1. LiSn2Se3 (Immm): r²SCAN+rVV10 incompressibility 52 GPa
2. NbVP (Pnma): r2SCAN meta-GGA incompressibility 227 GPa
3. hexagonal ScNbGaC (P6_3mc): r2SCAN meta-GGA incompressibility 140 GPa
4. orthorhombic Ca3Ga4O9 (Cmm2): r2SCAN meta-GGA incompressibility 104 GPa
5. Ba4GaSn3 (Pmm2): r2SCAN meta-GGA incompressibility 29 GPa
6. Mg7Au2Sn (I4/mmm): r2SCAN meta-GGA incompressibility 57 GPa
7. orthorhombic SrCaSi (Pnma): r2SCAN meta-GGA incompressibility 37 GPa
8. BaMg3GeN4 (P-1): r2SCAN meta-GGA incompressibility 118 GPa
9. orthorhombic MnB4 (Pnnm): r2SCAN meta-GGA incompressibility 280 GPa [observed: MnB4 (monoclinic, Peierls-distorted, P21/c): bulk modulus 254 GPa (synchrotron powder X-ray diffraction in diamond anvil cell)]
10. trigonal Hf6CO2 (P-31m): r2SCAN meta-GGA incompressibility 179 GPa
11. orthorhombic LaAg10Zn2 (Fmmm): r2SCAN meta-GGA incompressibility 93 GPa
12. SrCa3Si2 (P21/m): r2SCAN meta-GGA incompressibility 38 GPa
13. cubic CaSc3AsSe3 (Pm-3m): DFT (PBEsol) incompressibility 81 GPa
14. trigonal HfZrN (P3m1): r2SCAN meta-GGA incompressibility 166 GPa
15. orthorhombic Cu7Ag (Pmmm): r2SCAN meta-GGA incompressibility 151 GPa
16. cubic Ca4Au3Sb (Im-3m): r²SCAN+rVV10 incompressibility 56 GPa
17. orthorhombic Y6IrHg5 (Immm): r2SCAN meta-GGA incompressibility 80 GPa
18. La3Ni2Si3 (Cmcm): r2SCAN meta-GGA incompressibility 81 GPa
19. CsPt2Bi2 (C2/m): r²SCAN+rVV10 incompressibility 32 GPa
20. MoAlB MAB phase: r2SCAN meta-GGA incompressibility 225 GPa [observed: bulk modulus 232.9 GPa (layered orthorhombic MoAlB, ceramic, 300 K, resonant ultrasound spectroscopy)]
21. γ-TiCu (P4/nmm): DFT (PBEsol) incompressibility 148 GPa
22. CdBeTe2 (I-42d): r2SCAN meta-GGA incompressibility 49 GPa
23. orthorhombic GeS2: r²SCAN+rVV10 incompressibility 23 GPa [observed: GeS2 (amorphous): bulk modulus 13.5 GPa]
24. orthorhombic C4N6 (Cmce): r2SCAN meta-GGA incompressibility 6 GPa
25. V2C (P-3m1): r²SCAN+D4 incompressibility 240 GPa
26. rhombohedral Fe3Al13 (R3c): r2SCAN meta-GGA incompressibility 127 GPa
27. monoclinic Sn4SbSe7 (Cm): r²SCAN+rVV10 incompressibility 34 GPa
28. cubic CaCu3Mn2Ru2O12 (Pn-3): r2SCAN meta-GGA incompressibility 212 GPa
29. monoclinic Ag2HgSnSe2S2 (C2): r2SCAN meta-GGA incompressibility 50 GPa
30. tetragonal CsNa2BN2 (I4/mmm): r2SCAN meta-GGA incompressibility 45 GPa
31. tetragonal ScZrAs2 (I4_1/amd): r2SCAN meta-GGA incompressibility 110 GPa
32. rhombohedral TaAs6O12 (R-3): r2SCAN meta-GGA incompressibility 19 GPa